Calculated properties

OsRhAl2 [I4/mmm]; DFT-r2SCAN; computed energy gap: 0.00 eV
Tl3SbS4 [P-1]; DFT-HSE06; computed energy gap: 1.99 eV
Cu2CoRhO4 [P2/m, monoclinic]; DD-r2SCANH with spin-orbit coupling; computed energy gap: 1.77 eV
AlSb, spin-unpolarized; DFT-r2SCAN; volume per atom: 29.4 A^3/atom; vs observed: AlSb (F-43m): volume = 28.86 Å³/atom (diffraction)
W3Be2 [P4/mbm, tetragonal]; DFT-r2SCAN; computed energy gap: 0.00 eV
Cs2Pt [P63/mmc, hexagonal]; r2SCAN+rVV10; computed direct gap Eg^dir: 2.07 eV
TiTcH3 [P4/nmm, tetragonal]; DFT-r2SCAN; ρ: 6.46 g/cm^3; decomposition energy (negative if stable): 59 meV per atom; cohesion energy: 3.89 eV/atom; electronic density of states at the Fermi level N(EF): 0.40 per eV per atom
SrAu4Cd2 [I4/mmm, tetragonal]; a learned potential, at 300 K with vibrations, on a structure that the potential relaxed and DFT didn't; V(300 K) from an ML potential including phonons: 20.60 A^3/atom
K3YBi2 [P63mc, hexagonal]; r2SCAN with spin-orbit coupling; r²SCAN single-axis weight of the spin polarisation at the bottom of the conduction band: 50 %; spin splitting at the bottom of the conduction band with the r2SCAN meta-GGA: 7 meV; VB-edge spin splitting Δv from r2SCAN: 23 meV; CBM Rashba splitting parameter calculated with r²SCAN: 0.35 eV Å; valley splitting at the valence band maximum (r2SCAN): 0.000 meV
Li4Au2InSn [R3m, rhombohedral]; DFT-r2SCAN; transparency bandwidth above the lowest plasmon energy: 0.00 eV; width of the hyperbolic energy window: 0.00 eV; C* (CIE L*C*h): 59; lightness L*: 89; a*: -10; b*: 58
KPtSi [Pnma, orthorhombic]; DFT-PBEsol; ρ: 5.23 g/cm^3; electronic density of states at the Fermi level N(EF): 0.29 per eV per atom
KSbS2 [C2/c]; r2SCAN+rVV10; lowest optical phonon frequency: 52 cm-1; top of the phonon spectrum at Γ with the LO–TO correction applied: 346 cm-1
Be2SiO4 [R-3]; DFT-r2SCAN; volume per atom: 8.8 A^3/atom; vs observed: volume = 8.75 Å³/atom (298 K, diffraction)
LaCuZnP2 [P3m1, trigonal]; DFT-PBE; heat of formation: -0.80 eV/atom
ordered W0.5Mo0.5AsSe [Amm2, orthorhombic]; DFT-r2SCAN; static dielectric constant: 20.7
Cs2Mg4In2P3 [I4/mmm, tetragonal]; r2SCAN+rVV10; minimum ħω_p over polarizations: 0.31 eV; solar-weighted absorptance of a planar surface: 52 %; Q_LSP (−ε′/ε″) at 633 nm: 0.00; reflectance (633 nm): 51 %